Task: estimate the r²SCAN result for FrRb2As (Fm-3m).
Answer: volume 40.6 Å^3/atom

Q: What does vdW-DF3-opt2 give for BiB4N4 (P-3)?
A: The enthalpy of formation is -1.20 eV atom⁻¹.

Q: What does r²SCAN give for PdGa2O3 (No. 11)?
A: The density ρ is 7.10 g/cm³, the energy relative to competing phases is 63 meV atom⁻¹, the crystal binding energy relative to isolated atoms is 4.73 eV atom⁻¹ and the density of states at the Fermi level is 0.21 per eV per atom.

Task: estimate the r²SCAN result for Y3Al5O12 (No. 6).
Answer: incompressibility 135 GPa
Experimentally, Y3Al5O12 (Ia-3d) has a bulk modulus of 185 GPa (single crystal, 295 K, from measured single-crystal elastic constants).

Q: What does r²SCAN+U give for CrMoO3 (011) (No. 13)?
A: The ionization potential is 4.67 eV.

Q: What does a learned potential, harmonic, on a structure that the potential relaxed and DFT didn't give for CsInZr6F26 (P3m1)?
A: The lowest Γ-point optical phonon frequency from a machine-learned potential (negative if imaginary) is 39 cm-1, the ML-potential frequency of the top Gamma-point phonon excluding the LO shift is 642 cm-1, the lowest phonon frequency at cell-doubling wavevectors from a machine-learning potential (negative if imaginary) is 18 cm-1, the MLIP minimum phonon frequency ω_min (negative if imaginary, otherwise 0) is 0 cm-1, the phonon ω_max (MLIP) is 676 cm-1 and the MLIP-predicted mean phonon wavenumber is 293 cm-1.

Q: What does spin-polarised G₀W₀@r²SCAN give for Sr2FeTaO6 (No. 14)?
A: The energy of the lowest unoccupied d state above the CBM (G0W0 from r2SCAN) is 0.00 eV.

Q: What does r²SCAN give for Li3BaHoO4 (No. 11) (remark: 4f moments left out)?
A: The magnetic moment per atom is 0.00 μB/atom.

Q: What does r²SCAN+U give for Na2Mn9SiO12 (P3m1)?
A: The enthalpy of formation is -2.02 eV atom⁻¹.

Q: What does r²SCAN give for Ti3V2N5 (201) (No. 13)?
A: The WF is 3.57 eV.

Q: What does r²SCAN give for LaSc3Si3 (No. 62)?
A: The volume is 21.1 Å^3/atom.

Task: estimate the r²SCAN+U+rVV10 result for FeTiSnO6 (P-1) (remark: the magnetic order is undecided).
Answer: magnetic moment per atom 0.06 μB/atom